Simulation summary

At the r2SCAN with spin–orbit coupling level, tetragonal Rb3PdH5 in P4/mbm, no. 127 shows a r2SCAN gap with SOC of 3.05 eV.
At the DFT-HSE06 level, rhombohedral CrV2MoO6 in R3, no. 146 shows a theoretical VBM–CBM gap of 2.23 eV.
According to DFT-HSE06, BaMgSiSe4 in P21/m has a theoretical minimum direct band gap of 2.67 eV and a theoretical band gap in the presence of spin-orbit coupling of 2.46 eV.
According to r2SCAN+rVV10 shifted to the HSE06 gap, tetragonal RbAl(NH2)4 in P4/n, no. 85 has an energy at which direct absorption first reaches 1 per micrometre of 5.59 eV, a theoretical absorption onset energy minus bandgap of 0.80 eV, an energy at which direct absorption first reaches 10 per micrometre of 6.41 eV, a direct-transition absorption coefficient α(589 nm) of 0.00 per μm and a theoretical maximum power conversion efficiency of a 0.5 μm thick solar cell from direct absorption of 0.0 %.
At the DFT-r2SCAN level, rhombohedral CaCo2Si in R-3m, no. 166 shows a theoretical VBM–CBM gap of 0.00 eV.
At the DFT-HSE06 level, triclinic C12H20N4O12P4 in P-1, no. 2 shows a theoretical VBM–CBM gap of 4.93 eV.
At the DFT-r2SCAN level, orthorhombic LaIn6Bi in Cmmm, no. 65 shows a hyperbolic window width of 0.00 eV and an average interband ε₂ between 800 and 2500 nm of 68.
At the DFT-r2SCAN level, Gd3InO6 in R-3 shows a gadolinium 5d occupation number per atom of 1.2, a VBM-referenced center of mass of the occupied Gd 5d partial DOS of -2.05 eV, a gadolinium 4f occupation number per atom of 7.1, a VBM-referenced center of mass of the occupied Gd 4f partial DOS of -1.96 eV, an indium 5s occupation number per atom of 0.6 and a VBM-referenced center of mass of the occupied In 5s partial DOS of -4.99 eV.
According to DFT-HSE06, trigonal RbK2YbV2O8 in P-3m1, no. 164 has a theoretical VBM–CBM gap of 4.82 eV.
At the DFT-HSE06 level, trigonal LiTlPuCl6 in P-31c, no. 163 shows a theoretical minimum direct band gap of 2.00 eV.
According to r2SCAN+rVV10 shifted to the HSE06 gap, monoclinic C12H18Br4 in Cc, no. 9 has a static index of refraction (electronic only) of 1.73, an optical dielectric constant of 2.99, a refractive index at 589 nm of 1.75, a birefringence in the long-wavelength limit of 0.047, a birefringence (λ = 589 nm) of 0.052 and an Abbe value of 41.
According to DFT-r2SCAN, monoclinic Ni2Pd5 in C2/c, no. 15 has a density of states at the Fermi level of 0.85 per eV per atom.
At the r2SCAN+U level, rhombohedral Fe3B7O13I in R3c, no. 161 shows a band-gap shift per unit pressure of -6.9 meV/GPa, a theoretical volume deformation potential of the band gap a_V of 1.04 eV, a theoretical change in the smallest direct energy gap per unit volumetric strain of 1.00 eV, a fractional change in magnetic moment per fractional change in volume of 0.04 and a bulk modulus B of 150 GPa.
At the r2SCAN+U level, trigonal BaMo(AsO4)2 in P-3, no. 147 shows a theoretical VBM–CBM gap of 1.90 eV.
According to DFT-r2SCAN, orthorhombic VMnP in Pnma, no. 62 has a stiffness coefficient c44 of 130 GPa, a stiffness coefficient c55 of 113 GPa and a stiffness coefficient c66 of 161 GPa.
At the r2SCAN+rVV10 level, triclinic BaBi3Sb in P-1, no. 2 shows an orbital-resolved DOS at E_F for Ba 5d (eV⁻¹ per Ba atom) of 0.22, an orbital-resolved DOS at E_F for Bi 6s (eV⁻¹ per Bi atom) of 0.031, an orbital-resolved DOS at E_F for Bi 6p (eV⁻¹ per Bi atom) of 0.37, an orbital-resolved DOS at E_F for Sb 5s (eV⁻¹ per Sb atom) of 0.027 and an orbital-resolved DOS at E_F for Sb 5p (eV⁻¹ per Sb atom) of 0.33.
According to r2SCAN+U+rVV10 shifted to the HSE06 gap, monoclinic Cs2CoBr4 in P2_1/m, no. 11 has a static index of refraction (electronic only) of 1.72, an optical dielectric constant of 2.97, a refractive index at 589 nm of 1.76, a birefringence in the long-wavelength limit of 0.005, a birefringence (λ = 589 nm) of 0.006 and an Abbe value of 32.
At the DFT-r2SCAN level, rhombohedral Sr2Ca2Ag15 in R-3m, no. 166 shows a density of states at the Fermi level of 0.38 per eV per atom.
According to DFT-r2SCAN, orthorhombic VRuAs in Pnma, no. 62 has a vanadium 3d occupation number per atom of 3.9, a band center ε_3d − E_F of occupied V states of -1.60 eV, a ruthenium 4d occupation number per atom of 7.3, a band center ε_4d − E_F of occupied Ru states of -2.77 eV, an arsenic 4s occupation number per atom of 1.5 and a band center ε_4s − E_F of occupied As states of -12.55 eV.
At the DFT-r2SCAN level, orthorhombic LaSn2 in Cmcm, no. 63 shows a B_0 of 50 GPa.
According to DFT-r2SCAN, tetragonal Ag2BeSnS4 in I-42m, no. 121 has a VBM-referenced center of mass of the occupied S 3p partial DOS of -3.31 eV.
According to DFT-r2SCAN, monoclinic La2ScZrAs4 in P2/m, no. 10 has a reflectance (λ = 450 nm) of 38 %, a reflectance (λ = 550 nm) of 40 %, a reflectance (λ = 633 nm) of 40 % and a reflectance (λ = 650 nm) of 40 %.
According to DFT-r2SCAN, monoclinic Ca2SiO4 in P2_1/c, no. 14 has a stiffness coefficient c44 of 52.5 GPa, a stiffness coefficient c55 of 49.3 GPa, a stiffness coefficient c66 of 50.9 GPa, a stiffness coefficient c15 of -17.3 GPa, a stiffness coefficient c25 of 9.5 GPa and a stiffness coefficient c35 of -4.4 GPa.
According to r2SCAN+rVV10 shifted to the HSE06 gap, trigonal Cs3RbAu6S5 in P31m, no. 157 has an energy at which direct absorption first reaches 1 per micrometre of 3.34 eV, a theoretical absorption onset energy minus bandgap of 0.26 eV, an energy at which direct absorption first reaches 10 per micrometre of 3.93 eV, a direct-transition absorption coefficient α(589 nm) of 0.00 per μm and a theoretical maximum power conversion efficiency of a 0.5 μm thick solar cell from direct absorption of 2.1 %.
At the DFT-HSE06 level, hexagonal BaTiSe3 in P6_3/mmc, no. 194 shows a theoretical VBM–CBM gap of 0.00 eV. Measurements on BaTiSe3 (P63/mmc) find a band gap of 0.2 eV (polarised FTIR transmission).
At the DFT-r2SCAN level, CsRuV2O8 in C2/m shows an average volume of cesium atoms by Bader partitioning of 36.4 Å^3, an average volume of ruthenium atoms by Bader partitioning of 9.6 Å^3, an average volume of vanadium atoms by Bader partitioning of 7.9 Å^3 and an average volume of oxygen atoms by Bader partitioning of 16.8 Å^3.
According to DFT-r2SCAN, orthorhombic CaLaNiIr in Amm2, no. 38 has an E_f of -0.43 eV/atom.
According to DFT-r2SCAN, tetragonal Mg14ZnAl in P4/mmm, no. 123 has an average volume of magnesium atoms by Bader partitioning of 16.9 Å^3, an average volume of zinc atoms by Bader partitioning of 47.9 Å^3 and an average volume of aluminum atoms by Bader partitioning of 58.6 Å^3.
At the DFT-r2SCAN level, Mg2NiIr3Sn4 in P-4m2 shows a tin 5p occupation number per atom of 2.9 and a band center ε_5p − E_F of occupied Sn states of -4.05 eV.
According to r2SCAN with spin–orbit coupling, BiMgInBr6 in P-31c has a r2SCAN gap with SOC of 1.72 eV.
At the DFT-r2SCAN level, hexagonal Na3Ca3InP4 in P6_3mc, no. 186 shows a V/N of 24.5 Å3/atom. When Na3Ca3InP4 (P63mc) is measured, the volume is 24.64 Å³/atom (200 K, diffraction).
According to DFT-HSE06, orthorhombic CsGd2Ag3Se5 in Cmcm, no. 63 has a theoretical VBM–CBM gap of 2.11 eV.